Formula, Space group, Case, Functional, Remark, Result, measured
orthorhombic GdNb4Ge, Cmcm, -, r2SCAN, -, net magnetization 1.29 μB per atom, -
hexagonal CsMgF3, P63/mmc, -, r2SCAN, -, occupied Cs p-band center -4.30 eV, -
monoclinic Cs2InAlH6, C2/m, -, r2SCAN, -, net magnetization 0.00 μB per atom, -
CeAl, Pm-3m, -, r2SCAN, -, density 5.42 g cm⁻³; energy relative to competing phases 63 meV atom⁻¹; crystal binding energy relative to isolated atoms 4.13 eV per atom; DOS(EF) 0.23 per eV per atom, "CeAl (rhombic, Cmcm): density 5.411 g/cm³ (X-ray density)"
Cr3F7, P-1, -, r2SCAN+U, -, calculated bandgap energy 2.29 eV, -
monoclinic BeHBO3, P21, -, mBJ, -, calculated TB-mBJ bandgap 9.23 eV, -
FeTcO3, Cc, -, r2SCAN+U+rVV10, -, mean atomic volume 10.8 Å3/atom, -
rhombohedral LiYSe2, R-3m, -, PBE, -, density 4.53 g cm⁻³; energy relative to competing phases -41 meV atom⁻¹; crystal binding energy relative to isolated atoms 4.48 eV per atom, -
tetragonal Fe2SbO6, P42nm, -, a learned potential, -, energy of the lowest competing structure from a structure search relative to this crystal (both relaxed with an MLIP only) -6 meV atom⁻¹, -
CeEuN2, P4/mmm, -, r2SCAN, -, bulk modulus 129 GPa, -
Cs4K3NiO2(O2)3, P-1, -, r2SCAN+U, the magnetic order is undecided, net magnetization 0.04 μB per atom, -
triclinic K2Si4S9, P1, -, r2SCAN, -, density 2.22 g cm⁻³; crystal binding energy relative to isolated atoms 4.05 eV per atom, -
rhombohedral TaCo3, R-3m, -, r2SCAN, -, mean atomic volume 11.8 Å3/atom, volume 12.21 Å³/atom (diffraction)
monoclinic Ca5(O2)4Cl2, C2, -, r2SCAN, -, mean atomic volume 15.4 Å3/atom, -
tetragonal BaFeNiAs2, I-4m2, -, PBE, -, density 6.51 g cm⁻³; energy relative to competing phases -15 meV atom⁻¹; crystal binding energy relative to isolated atoms 4.14 eV per atom; DOS(EF) 0.62 per eV per atom, -
orthorhombic PdAuSn8, C222, -, r2SCAN, -, density 8.39 g cm⁻³; energy relative to competing phases 69 meV atom⁻¹; crystal binding energy relative to isolated atoms 3.42 eV per atom; DOS(EF) 0.36 per eV per atom, -
FeB-type HfSi, -, -, PBE, -, mean atomic volume 17.2 Å3/atom, volume 16.97 Å³/atom (diffraction)
tetragonal NaLi4BaSb3, P4/mmm, -, r2SCAN+rVV10, -, formation enthalpy -0.82 eV per atom, -
rhombohedral LuOCl, R-3m, orbitals: Cl Lu O, r2SCAN+D4, -, exfoliation energy 10.0 meV/Å²; monolayer VBM Cl(s) fraction 0.0 %; Cl p-orbital character of the VBM in the freestanding monolayer 37 %; monolayer VBM Lu(s) fraction 0.0 %; proportion of lutetium d states at the valence-band edge of an isolated monolayer 1 %; share of Lu f at the top of a free layer's filled states 8 %, -
MnF2·2H2O, C2/m, -, r2SCAN+rVV10, -, formation enthalpy -1.68 eV per atom, -
orthorhombic LiGaS2, Pna21, -, HSE06, -, mean atomic volume 20.1 Å3/atom, volume 19.90 Å³/atom (diffraction)
monoclinic Cs2NaMnBr6, C2/m, -, r2SCAN+U, -, formation enthalpy -1.58 eV per atom, -
monoclinic Hg2Ti5O12, C2, -, PBE, -, calculated bandgap energy 3.30 eV, -
Li2MnOSe, Imma, -, r2SCAN, -, formation enthalpy -1.62 eV per atom, -
tetragonal Nb4Ni6Sn5, I-4, -, PBE, -, density 8.22 g cm⁻³; crystal binding energy relative to isolated atoms 5.03 eV per atom, -
tetragonal MgTi2O4, I41/a, -, r2SCAN+U+rVV10, -, net magnetization 0.00 μB per atom, -
orthorhombic KMn3CuP3, Pmmn, -, r2SCAN, -, net magnetization 0.00 μB per atom, -
tetragonal MnTaO3F, P41, -, r2SCAN+U, -, mean atomic volume 12.2 Å3/atom, -
RbAuF4, I4/mcm, -, HSE06, -, formation enthalpy -1.84 eV per atom, -
rhombohedral TlCaF3, R3c, -, HSE06, -, calculated Eg (direct) 5.71 eV; density 5.57 g cm⁻³; energy relative to competing phases 21 meV atom⁻¹, -
orthorhombic Cs4Sb2Br3Cl9, Amm2, -, HSEsol, -, calculated bandgap energy 0.14 eV, -
tetragonal SrCrO3, P4/mmm, -, r2SCAN+U, -, density 5.60 g cm⁻³, -